When RaH2 (No. 129) is calculated with r²SCAN, the magnetic moment is 0.00 μB/atom.

We ran HSE on GaAcO3 (No. 221) and found that its magnetic moment is 0.00 μB/atom.

We ran r2SCAN+rVV10 on TiAg3CsS4 (No. 215) and found that its magnetic moment is 0.00 μB/atom.

Experiment gives RbGeBr3 (Pna21) a volume of 34.80 Å³/atom (diffraction). When RbGeBr3 (rubidium germanium bromide) (No. 161) is calculated with r²SCAN, the V/N is 36.3 Å³/atom.

When Ga3PtSr (No. 63) is calculated with phonons alone in r2SCAN, at 300 K, the electronic mean free path ℓ at T = 300 K calculated with r²SCAN is 10.3 nm.

We ran GGA-PBE on ZrNaS2 (No. 194) and found that its theoretical density is 3.66 g/cm³, its decomposition energy (negative if stable) is 15 meV/atom, its cohesion energy is 4.86 eV per atom and its density of states at the Fermi level is 0.40 per eV per atom.

We ran r2SCAN+D4 on Zr2Se3 (No. 160) (remark: the magnetic order is undecided) and found that its magnetic moment is 0.34 μB/atom.

We ran isotropic Eliashberg theory in PBEsol on PtSrGe (No. 198) and found that its superconducting Tc within the isotropic approximation to Eliashberg theory is 0.0 K.

We ran r2SCAN+rVV10 on Te6O11Cl2 (No. 63) and found that its ΔEf is -1.11 eV per atom.

We ran r²SCAN on Ir6RhOs (No. 225) and found that its TD-DFT optical penetration depth δp at λ = 30.4 nm is 15.1 nm, its TD-DFT optical penetration depth δp at λ = 58.4 nm is 3.5 nm, its reflectivity at 30.4 nm (TDDFT) is 2.74 % and its reflectivity at 58.4 nm (TDDFT) is 29.8 %.

When Rb2CrSe2 (Immm) is calculated with r2SCAN+rVV10, the V/N is 30.0 Å³/atom.

We ran r2SCAN+rVV10 on Y2Te5O13 (No. 2) and found that its magnetic moment is 0.00 μB/atom.